DFT results

Formula & Space group & Theory & Volume [Å³/atom] & measured \\
\hline
ZrBeSi & I4₁md & DFT-r2SCAN & 15 & - \\
Nd₂TcN₃ & Immm & r²SCAN+rVV10 & 15 & - \\
inverse perovskite Nd₃InN & - & r²SCAN+rVV10 & 25 & volume 24.70 Å³/atom (diffraction) \\
La₂NI₂Cl & Ibam & DFT-r2SCAN & 31 & - \\